La2ZrS5 (Pnma): theory against experiment

Volume: calculated: DFT-LDA 20.63 Å³/atom; r2SCAN meta-GGA 22.19 Å³/atom; LAK 23.16 Å³/atom; DFT (PBE) 22.16 Å³/atom; r²SCAN+D4 21.95 Å³/atom; HSE06 hybrid DFT 21.92 Å³/atom; RPBE 22.92 Å³/atom; MS2 21.83 Å³/atom; PBE0 21.92 Å³/atom; DFT (PBEsol) 21.1 Å³/atom; PBE+D3 21.27 Å³/atom; optB86b-vdW 21.6 Å³/atom; r²SCAN0 22.06 Å³/atom; rev-vdW-DF2 21.65 Å³/atom | expt.: 21.71 Å³/atom (100 K, diffraction)
Density: calculated: r2SCAN meta-GGA 4.95 g/cm³; r²SCAN+rVV10 5.02 g/cm³ | expt.: 5.065 g/cm³ (X-ray); 5.05 g/cm³